First-principles data

* CoPtFe₂ (space group Pmmm, orthorhombic): MACE-MPA-0 (machine-learned potential) compression modulus 191 GPa
* Ni₃PdCo₃ (space group R3, rhombohedral): EAM (force field) compression modulus 171 GPa
* Rh: CHGNet 0.3.0 (machine-learned potential) compression modulus 226 GPa [expt.: bulk modulus = 280 GPa (fcc, 298 K, annealed)]
* Al₂Zr₆CO (space group C2/m, monoclinic): SevenNet-0 (machine-learned potential) compression modulus 135 GPa
* Bi₂GaAu (space group P3m1, trigonal): PET-OMat-S (machine-learned potential) compression modulus 37 GPa
* B2 ZnCu: r²SCAN compression modulus 132 GPa [expt.: bulk modulus = 116.2 GPa (298 K, adiabatic)]
* SnInLa₄Si₄ (space group P4/m, tetragonal), lattice fixed to that of La₄InSnGe₄: PBE compression modulus 51 GPa
* ordered Mo₀.₅W₀.₅B (space group I4₁md, tetragonal): MACE-MPA-0 (machine-learned potential) compression modulus 398 GPa
* β′-ZnAg: PET-MAD-S 1.6 (machine-learned potential) compression modulus 89 GPa
* fluorite-type CuAl₂: r²SCAN compression modulus 107 GPa [expt.: CuAl2 (I4/mcm): bulk modulus = 113.4 GPa (4.2 K, ultrasonic pulse-echo)]
* cubic perovskite AgMgF3 (space group Pm-3m): PBEsol compression modulus 88 GPa
* ZrSiSe (space group P4/nmm, tetragonal): PBE+D3(BJ) compression modulus 120 GPa [expt.: bulk modulus = 80 GPa (tetragonal P4/nmm, 298 K, Birch-Murnaghan fit, B0' = 16, high-pressure synchrotron XRD)]